| compound | symmetry | case | functional | remark | result | measured |
|---|---|---|---|---|---|---|
| 4Hb-TaSe2 | P6_3/mmc, no. 194 | -0.8% axial strain in the [11-20] direction | rev-vdW-DF2 | - | mean atomic volume 22 Å^3/atom | unstrained TaSe2 (P63/mmc): volume = 21.67 Å³/atom (diffraction) |
| VGeO4 | Pmmn | - | HSEsol | doubtful: it includes the strain energy of another functional's geometry | ΔE relative to the I41md configuration 1.624 meV/atom | - |